At the rVV10 level, monoclinic HfSe$_4$W in P2/m, no. 10 ((001) biaxial strain, ε = +2.25%) shows a density of states within about 0.2 eV of the Fermi level of 0.629 states/eV per atom, an energy relative to the unstrained cell of 8.926 meV/atom and a mean in-plane stress, positive in tension of 2.626 GPa.

According to DFT (LDA), CoGeO3 in R32 has a density of states within about 0.2 eV of the Fermi level of 0.697 states/eV per atom, a spin polarisation near the Fermi level of -99.97 % and a largest spin moment on one atom of 2.604 μB. Experimentally, CoGeO3 (C2/c) has an ordered moment of 2.86 μB (single crystal, for Co, 3 K, single-crystal neutron diffraction).

At the TPSS level, trigonal H$_6$K$_2$NiPd in P$\bar{3}$m1, no. 164 shows a density of states within about 0.2 eV of the Fermi level of 0.067 states/eV per atom.

At the DFT-PBEsol level, LiVC2O6 in R-3 shows a density of states within about 0.2 eV of the Fermi level of 0.524 states/eV per atom, a spin polarisation near the Fermi level of 100 %, a shear modulus (Hill average) of 43.44 GPa, a Young's modulus (Hill average) of 109.5 GPa, an elastic constant C11 of 190.4 GPa and an elastic constant C12 of 50.36 GPa.

According to SCAN, fluorite-type AuIn$_2$ ((110) biaxial strain, ε = +3%) has a density of states within about 0.2 eV of the Fermi level of 0.316 states/eV per atom, a mean Fermi velocity of 11.52 10⁵ m/s, an energy relative to the unstrained cell of 9.726 meV/atom and a mean in-plane stress, positive in tension of 3.104 GPa.

According to DFT-PBEsol, AgCu in P4/mmm has a density of states within about 0.2 eV of the Fermi level of 0.287 states/eV per atom and a mean Fermi velocity of 10.01 10⁵ m/s.

At the r2SCAN+SOC level, orthorhombic AgAl$_6$CoRu$_2$ in Amm2, no. 38 (external pressure of 5 GPa) shows a density of states within about 0.2 eV of the Fermi level of 0.345 states/eV per atom.

At the rVV10 level, rhombohedral Se$_3$Sn$_2$Te in R3m, no. 160 shows a density of states within about 0.2 eV of the Fermi level of 0.730 states/eV per atom.

According to DFT (r2SCAN), tetragonal Nb$_5$Te$_2$ in I4/mmm, no. 139 has a density of states within about 0.2 eV of the Fermi level of 0.796 states/eV per atom.

According to hybrid DFT (HSE06), TiPd6Bi in P4/mmm has a density of states within about 0.2 eV of the Fermi level of 0.332 states/eV per atom.

According to LDA+SOC, rhombohedral Al$_2$Co$_4$CrOs in R$\bar{3}$m, no. 166 has a density of states within about 0.2 eV of the Fermi level of 0.972 states/eV per atom, a largest spin moment on one atom of 1.804 μB and a largest orbital moment on one atom, in size of 0.074 μB.

According to DFT-PBEsol, orthorhombic CuNiPd$_4$Sn$_2$ in Pmmm, no. 47 has a density of states within about 0.2 eV of the Fermi level of 0.389 states/eV per atom, a shear modulus (Hill average) of 60.49 GPa, a Young's modulus (Hill average) of 162.5 GPa, a Poisson's ratio (Hill average) of 0.344, a longitudinal speed of sound in a polycrystal of 4.805 km/s and a transverse speed of sound in a polycrystal of 2.346 km/s.